First-principles data

orthorhombic ordered Si0.5Sn0.5(010) surface (Imm2, orthorhombic), H-passivated thin film, t = 8.4 Å by DFT (LDA) → theoretical lowest direct band-gap energy E_dir 0.208 eV
monoclinic yttrium bromide (C2/m, monoclinic), 2D form, number of layers: 3 by DFT (LDA) → theoretical lowest direct band-gap energy E_dir 3.495 eV
Sr2TiSnO6 (I4/m), (100) surface, 8.4 Å film by DFT-PBEsol → theoretical lowest direct band-gap energy E_dir 2.480 eV
WSeS (C2/m), sheet, 2 layers by PBE+D3(BJ) → theoretical lowest direct band-gap energy E_dir 1.514 eV; vs experiment: WSeS (alloy, P63/mmc): optical gap 1.77 eV (1 layer, micro-photoluminescence peak)